Calculated properties

Formula; Symmetry; Method; Result; experimental value
α-Ga2O3; R-3c; HSE; "calculated minimum direct energy gap 4.89 eV; theoretical density 6.47 g/cc; decomposition energy (negative if stable) 29 meV atom⁻¹"; smallest direct gap 5.32 eV (corundum), density 6.44 g/cm³ (alpha)
rhombohedral ordered Ba₀.₅Sr₀.₅O; R3̄m; HSE; "calculated minimum direct energy gap 4.00 eV; calculated Eg^SOC 3.94 eV"; -
triclinic As₂CaP; P1̄; HSE; calculated minimum direct energy gap 0.17 eV; -
monoclinic potassium titanium oxide (K₂Ti₂O₅); C2/m; HSE; calculated minimum direct energy gap 5.06 eV; -
rhombohedral Ca₂ClN; R3̄m; HSE; calculated minimum direct energy gap 3.47 eV; -
orthorhombic ordered Na₀.₈Li₀.₂F; Immm; HSE; calculated minimum direct energy gap 8.87 eV; -
monoclinic BaBeFO₄P; Cc; r2SCAN0; "calculated minimum direct energy gap 9.68 eV; theoretical density 4.40 g/cc; decomposition energy (negative if stable) -17 meV atom⁻¹"; BaBeFO4P (babefphite): density 4.31 g/cm³
monoclinic rubidium chromium oxide (RbCr₃O₈); C2/m; HSE; "calculated minimum direct energy gap 3.39 eV; theoretical density 3.16 g/cc; decomposition energy (negative if stable) 2 meV atom⁻¹"; -
wurtzite-stannite Cu₂Se₄SiZn; -; HSE; "calculated minimum direct energy gap 1.68 eV; theoretical density 5.17 g/cc; decomposition energy (negative if stable) -15 meV atom⁻¹"; smallest direct gap 2.35 eV (wurtz-stannite, 300 K), density 5.22 g/cm³ (orthorhombic, experimental density)
trigonal BF₄Li; P3₁21; HSE; calculated minimum direct energy gap 10.88 eV; -
Fe(C4H8O2)Cl2·2H2O; P21/c; HSE; calculated minimum direct energy gap 4.11 eV; -
orthorhombic barium mercury sulfide (BaHgS₂); Pmc2₁; HSE; "calculated minimum direct energy gap 2.03 eV; calculated Eg^SOC 1.95 eV"; -
trigonal Cl₂SeSr₂; P3̄m1; HSE; calculated minimum direct energy gap 4.61 eV; -
cubic yttrium indium oxide (YInO₃); Pm3̄m; HSE; "calculated minimum direct energy gap 3.80 eV; theoretical density 6.17 g/cc; decomposition energy (negative if stable) 710 meV atom⁻¹"; -
CaF2; Fm-3m; r2SCAN+rVV10; calculated minimum direct energy gap 8.23 eV; smallest direct gap 12.1 eV (far-UV reflectance)
orthorhombic potassium manganese oxide (K₂MnO₄); Pnma; r2SCAN+U; calculated minimum direct energy gap 0.27 eV; -